{"formula": "TlCaCl₃", "sg": "Pm3̄m", "xc": "DFT (LDA)", "softest optical mode frequency at q = 0 (negative if unstable) [1/cm]": -53.36}
{"formula": "HfZr₃C₃N", "sg": "R3m", "case": "biaxially strained by +2.4% in the (0001) plane", "xc": "AM05", "calculated bandgap energy [eV]": 0.0}
{"formula": "CsInCl₂", "sg": "Cmcm", "xc": "PET-MAD-S 1.6 (machine-learned potential)", "volume per atom [Å³/atom]": 36}
{"formula": "CoAuNi₂Si₄", "sg": "Pm", "case": "-3% biaxial (001) strain at constant perpendicular cell length", "xc": "GFN1-xTB (tight binding)", "remark": "doubtful: it relaxed to a cell whose proportions differ from the given one's by over 8%", "ΔE vs. the undeformed cell [meV/atom]": 21.02, "mean in-plane normal stress in the tension-positive convention [GPa]": -8.715}
{"formula": "VSn₂", "sg": "Fddd", "xc": "DFT (r2SCAN)", "average DOS within approximately ±0.4 eV of the Fermi level [states/eV per atom]": 0.636}
{"formula": "MgLaLuO₄", "sg": "I4mm", "xc": "r²SCAN+rVV10", "remark": "doubtful: it includes the strain energy of another functional's geometry", "formation enthalpy [eV atom⁻¹]": -3.5}
{"formula": "Dy2Co2Pb", "sg": "P4/mbm", "xc": "DFT-PBE", "unit-cell edge length a [angstrom]": 7.378, "unit-cell parameter c [angstrom]": 3.772}
{"formula": "chalcopyrite MgSiN2", "sg": "I-42d", "case": "at 5 GPa", "xc": "HSE06@PBE", "calculated bandgap energy [eV]": 4.8, "expt.": "MgSiN2 (wurtzite-type superstructure, orthorhombic, Pna21) at ambient pressure: band gap = 5.6 eV (powder, X-ray absorption and emission spectroscopy)"}
{"formula": "Tl₂InSbS₄", "sg": "P4̄2m", "xc": "DFT-PBE", "density [g/cm3]": 5.311, "average distance from each atom to its closest neighbor [angstrom]": 2.689, "unit-cell edge length a [angstrom]": 7.838, "unit-cell parameter c [angstrom]": 7.873}
{"formula": "ordered AlP₀.₂As₀.₈", "sg": "R3m", "xc": "DFT-PBE", "effective mass of electrons [m₀]": 0.33}
{"formula": "Cd₂MgSeTe₂", "sg": "P3m1", "xc": "DFT-PBE", "softest optical mode frequency at q = 0 (negative if unstable) [1/cm]": 28.23}
{"formula": "TiS2", "sg": "P-3m1", "case": "+3% biaxial strain in the (0001) plane, other dimensions held", "xc": "GFN1-xTB (tight binding)", "remark": "doubtful: it relaxed to a cell whose proportions differ from the given one's by over 8%", "average DOS within approximately ±0.2 eV of the Fermi level [states/eV per atom]": 0.436, "average Fermi velocity [10⁵ m/s]": 0.960, "ΔE vs. the undeformed cell [meV/atom]": 13.31, "mean in-plane normal stress in the tension-positive convention [GPa]": 3.662}
{"formula": "WMoS4", "case": "sheet", "xc": "DFT-PBEsol", "VBM depth below vacuum [eV]": 5.8}
{"formula": "AgLiBeS₂", "sg": "I4̄m2", "xc": "PET-OMat-S (machine-learned potential)", "formation enthalpy [eV atom⁻¹]": -0.6}
{"formula": "SnO₂", "sg": "C2/m", "xc": "hybrid DFT (HSE06)", "calculated bandgap energy [eV]": 2.4, "expt.": "SnO2 (P42/mnm): band gap = 3.47 eV (298 K)"}
{"formula": "ordered CoSi₀.₂₅Ge₀.₇₅", "sg": "Pm", "xc": "WC", "average DOS within approximately ±0.2 eV of the Fermi level [states/eV per atom]": 0.760}
{"formula": "ordered In₀.₅Ga₂.₅N₂As", "sg": "Cm", "case": "uniaxial ε_[010] = +3%, ε⊥ = 0", "xc": "DFT-PBEsol", "ΔE vs. the undeformed cell [meV/atom]": 8.252, "axial stress under uniaxial loading (tensile positive) [GPa]": 5.834}
{"formula": "TiVC₂", "sg": "R3̄m", "xc": "LAK", "volume per atom [Å³/atom]": 10}
{"formula": "GaAl₂P₃", "sg": "P3m1", "case": "biaxially strained by -2.4% in the (0001) plane", "xc": "GW (G0W0@PBE)", "calculated lowest direct bandgap [eV]": 3.354}
{"formula": "NiCu7", "sg": "Cmmm", "xc": "DFT (LDA)", "calculated bandgap energy [eV]": 0.0}
{"formula": "YScAl₂N₄", "sg": "Pmm2", "xc": "DFT (r2SCAN)", "calculated bandgap energy [eV]": 1.2}
{"formula": "SrSnNbTiO₆", "sg": "F4̄3m", "xc": "PBE+U", "calculated bandgap energy [eV]": 0.0}
{"formula": "ordered Si₀.₅Sn₀.₅", "sg": "Pmma", "xc": "DFT-PBE", "incompressibility [GPa]": 53}
{"formula": "fluorite-type LuH₂", "xc": "DFT-PBE", "second-order elastic constant C44 [GPa]": 77.62, "polycrystalline Poisson's ratio ν (Hill average)": 0.223, "longitudinal sound velocity vl (polycrystalline) [km s⁻¹]": 4.344, "transverse elastic wave velocity in the polycrystal [km s⁻¹]": 2.593, "Debye temperature (elastic) [K]": 389.9, "expt.": "Debye temperature = 361 K"}
{"formula": "ordered MgCuSi₀.₅Ge₀.₅O₄", "sg": "Imm2", "case": "biaxially strained by +1.2% in the (100) plane", "xc": "DFT-PBEsol", "average DOS within approximately ±0.4 eV of the Fermi level [states/eV per atom]": 0.317, "spin polarization near EF [%]": -74.42, "maximum local spin moment [μB]": 0.592, "ΔE vs. the undeformed cell [meV/atom]": 2.582, "mean in-plane normal stress in the tension-positive convention [GPa]": 3.792}
{"formula": "TiVO₄", "sg": "I4̄m2", "case": "biaxially strained by +1.5% in the (001) plane", "xc": "MACE-MPA-0 (machine-learned potential)", "ΔE vs. the undeformed cell [meV/atom]": 3.518, "mean in-plane normal stress in the tension-positive convention [GPa]": 3.174}
{"formula": "TaWCrN3", "sg": "P3m1", "xc": "WC", "average DOS within approximately ±0.2 eV of the Fermi level [states/eV per atom]": 0.470}
{"formula": "Ga₅AlP₂As₄", "sg": "R3", "case": "at 6 GPa", "xc": "DFT-PBE", "effective mass of electrons [m₀]": 0.13}
{"formula": "Ti₄NbN₅", "sg": "I4/mmm", "xc": "DFT-PBEsol", "density [g/cm3]": 6.152, "average distance from each atom to its closest neighbor [angstrom]": 2.088, "unit-cell edge length a [angstrom]": 3.005, "unit-cell parameter c [angstrom]": 21.19, "mean distance between the titanium site and the 6 closest atoms [angstrom]": 2.118}
{"formula": "Ba2OS", "sg": "R-3m", "case": "+2% biaxial strain in the (0001) plane", "xc": "DFT-PBEsol", "out-of-plane strain normal to (0001) [%]": -1.784}
{"formula": "NaBiCl₄", "case": "two-dimensional (2D) nanosheet", "xc": "DFT-PBEsol", "CBM depth below vacuum [eV]": 4.7}
{"formula": "MnZn₄S₅", "sg": "P3m1", "xc": "DFT (LDA)", "maximum local spin moment [μB]": 4.437}